Simulation summary

HSE06@PBE predicts that GaInO4Zn (space group Imma) has a calculated band gap E_g of 2.98 eV. In experiments on GaInO4Zn (R-3m), the band gap is 3.5 eV (single crystal). DFT-PBEsol predicts that NNi4 (space group P-43m) (+2% biaxial strain in the (001) plane, other dimensions held) has a calculated band gap E_g of 0.00 eV. DFT-HSE06 gives Al2InO6Sc (space group P-3m1) (at 9 GPa) a calculated band gap E_g of 4.94 eV. DFT-HSE06 gives Al2O3 (space group R3m) a calculated band gap E_g of 6.04 eV. Experimentally, Al2O3 (sapphire, R-3c) has a band gap of 9.0 eV. GLLB-SC predicts that InAlN2 (space group P3m1) (-4.5% uniaxial strain along [0001]) has a calculated band gap E_g of 2.44 eV. Experiment gives Al0.5In0.5N (alloy, wurtzite, P63mc) an optical gap of 2.56 eV (film, sputtered on sapphire, degenerate n-type 10^20-10^21 cm-3, Burstein-Moss shifted). HSE06@PBE predicts that Ba2SrSn3O9 (space group P4/mmm) (-3% biaxial strain in the (001) plane) has a calculated band gap E_g of 3.34 eV. DFT-PBE predicts that Mg4MnO5 (space group I4/mmm) (+2% biaxial strain in the (001) plane) has a calculated band gap E_g of 0.00 eV. DFT-HSE06 gives O2PbRuSe (space group P4/mmm) (at 15 GPa) a calculated band gap E_g of 0.00 eV. HSE06@PBE predicts that cubic O2Zr has a calculated band gap E_g of 5.32 eV. When O2Zr (Fm-3m) is measured, the band gap is 5.8 eV (cubic fluorite, indirect). PBE0@PBE gives Ge4S3Se5 (space group C2) (+2% biaxial strain in the (001) plane) a calculated band gap E_g of 3.44 eV. DFT-HSE06 gives TaVO5 (space group Pmm2) a calculated band gap E_g of 2.18 eV. HSE06@PBE gives AgBiSeTe (space group R3m) (+1.2% biaxial strain in the (11-20) plane) a calculated band gap E_g of 1.11 eV. HSE06@PBE predicts that Br6Cs2PbZn (space group Pmm2) (at 1 GPa) has a calculated band gap E_g of 2.29 eV. PBE0@PBE gives HfSe4Zr (space group P-3m1) a calculated band gap E_g of 1.59 eV. HSE06@PBE gives AlBGaN3 (space group P3m1) (at 6 GPa) a calculated band gap E_g of 4.79 eV. HSE06@PBE predicts that CuPt-ordered AlAs2Ga (space group R3m) has a calculated band gap E_g of 1.36 eV. DFT-r2SCAN predicts that NiPdPt2Si4 (space group Pm) (+1.5% biaxial strain in the (001) plane) has a calculated band gap E_g of 0.00 eV. r²SCAN+rVV10 gives AsFSn (space group P3m1) (remark: doubtful: the gap is so narrow that the bands may be crossed or inverted) a calculated band gap E_g of 0.13 eV. DFT-PBE predicts that N2OSi2 (space group Cmc2_1) (-1.2% biaxial strain in the (001) plane) has a calculated band gap E_g of 5.06 eV. DFT-HSE06 gives HfO2 (space group Pca21) (+1.5% biaxial strain in the (001) plane) a calculated band gap E_g of 5.97 eV. In the lab, unstrained HfO2 (monoclinic, P21/c) shows a band gap of 5.7 eV. HSE06@PBE predicts that Na4BaS2Br2 (space group P4/mmm) (on the lattice of Na4BaS2I2) has a calculated band gap E_g of 2.98 eV. BLYP gives O9Pb3SnTi2 (space group Cm) (+1% uniaxial strain along [010], other dimensions held) a calculated band gap E_g of 2.39 eV. DFT-PBEsol predicts that IrMoO5 (space group Amm2) (-2.4% biaxial strain in the (001) plane) has a calculated band gap E_g of 0.00 eV. PBE0@PBE predicts that NbO4Y (space group P2_1) has a calculated band gap E_g of 5.26 eV. In experiments on NbO4Y (monoclinic fergusonite, C2/c), the band gap is 4.55 eV (powder, UV-vis diffuse reflectance).